Calculated properties

Q: What does r2SCAN give for MnP-type cobalt monophosphide(100) surface (film thickness 7.5 Å)?
A: The work function is 5.2 eV.

Task: estimate the PBE result for C11b moly disilicide(001) surface (film thickness 15.6 Å).
Answer: work function 4.5 eV
Experiment gives MoSi2 (I4/mmm) a work function of 4.73 eV.

Q: What does PBE+U give for PtCoO2 delafossite(11-20) surface (film thickness 7.0 Å)?
A: The work function is 4.3 eV.

Task: estimate the PBEsol result for ZrCrCN(11-20) surface (#156) (film thickness 4.5 Å).
Answer: work function 3.4 eV

Task: estimate the PBE result for a (001) film of nickel monosilicide (approximately 8 Å thick).
Answer: work function 4.4 eV

Q: What does LDA give for TiRuNiAl(110) surface (#99) (film thickness 6.4 Å)?
A: The work function is 4.8 eV.

Task: estimate the LDA result for a sheet of tungsten telluride (#31) (layer number N = 1).
Answer: work function 4.6 eV
As measured, WTe2 (Pmn21) has a work function of 4.9 eV ((001) face, laser ARPES).

Task: estimate the PBEsol result for a (111) film of NbIr3 (thickness ~9 Å, Co replacing the outermost Ir atoms).
Answer: work function 4.6 eV